DFT results

## 4H-Ge (space group P63/mmc), -4.5% biaxial strain in the (0001) plane
PBE results
volume: 22.2 Å³/atom
experimental value: unstrained Ge (Fd-3m): volume = 22.63 Å³/atom (298 K, diffraction)

## H2PbCr2As2O10 (space group C2/m)
PBE results
density: 5.151 g/cm³
mean distance to the nearest neighbour: 1.632 Å
lattice constant a: 9.182 Å
lattice constant b: 6.206 Å
lattice constant c: 7.697 Å
β of the conventional cell: 113.7 °

## ordered GaP0.5Sb0.5 (space group P-4m2), (001) plane strained biaxially by -1.2%
CHGNet 0.3.0+D3(BJ) (machine-learned potential) results
remark: doubtful: it relaxed to a cell whose proportions differ from the given one's by over 8%
volume: 23.5 Å³/atom

## ordered Ti0.5Hf0.5O2 (space group Cmmm), (001) plane strained biaxially by +1.6%
PBEsol results
hole mass (harmonic mean over directions): 2.336 m_e
energy relative to the unstrained cell: 6.402 meV/atom
mean in-plane stress, positive in tension: 5.752 GPa